WC-type MoP
functional: PBEsol
bulk modulus: 238 GPa
experimental value: bulk modulus 213 GPa (WC-type hexagonal, powder, 300 K, high-pressure synchrotron XRD)

ordered Zn0.25Hg0.75Se in Cm, #8
functional: Stillinger-Weber (force field)
bulk modulus: 56 GPa

NbRhSi in F-43m
functional: SevenNet-l3i5+D3(BJ) (machine-learned potential)
bulk modulus: 221 GPa

CuInSe2 in I-42m
functional: PBEsol
bulk modulus: 22 GPa
experimental value: CuInSe2 (I-42d): bulk modulus 72 GPa (X-ray diffraction in a diamond anvil cell)

MgCdZn3SSe4 in Cm
functional: MACE-MPA-0 (machine-learned potential)
bulk modulus: 51 GPa

SrLaCu2P2 in P-3m1, #164
functional: PBEsol
bulk modulus: 89 GPa

Ba2SnO4 in Fddd
functional: PBEsol
bulk modulus: 67 GPa

Ba3InO in Pm-3m, #221
functional: PBEsol
bulk modulus: 37 GPa

PdNiAuIn in Pmmm, #47
functional: HSE03
bulk modulus: 150 GPa

HfPdGe in P-6m2, #187
functional: PET-OMat-S (machine-learned potential)
bulk modulus: 141 GPa

V2WO8 in Cm, #8
functional: PBEsol
bulk modulus: 105 GPa

Ta6Cu3Ag in Amm2, #38
functional: PBEsol
bulk modulus: 194 GPa

YZrZn2 in P4/mmm, #123
functional: SevenNet-0 (machine-learned potential)
bulk modulus: 78 GPa

KGaSi in P63/mmc, #194
functional: PBEsol
bulk modulus: 36 GPa

Al2HF5 in C2
functional: PBEsol
bulk modulus: 35 GPa

LiAgPtSn in F-43m, #216
functional: LDA
bulk modulus: 126 GPa

Ba4Zn3HgAs4 in P1, #1
functional: PBEsol
bulk modulus: 43 GPa

LaCu2B2C in I4/mmm, #139
functional: PBEsol
bulk modulus: 142 GPa

Nb11Fe in Immm
functional: PBEsol
bulk modulus: 189 GPa

Cu2Si in Cmcm
functional: PBEsol
bulk modulus: 158 GPa

CsLiSnCl6 in P312, #149
functional: MACE-MPA-0+D3(BJ) (machine-learned potential)
bulk modulus: 14 GPa

MgHfO3 in R-3, #148
functional: PBEsol
bulk modulus: 155 GPa

MgAgAs-type TiPtGe
functional: r²SCAN
bulk modulus: 168 GPa

EuY2O4I in P4/mmm
functional: PBEsol
bulk modulus: 65 GPa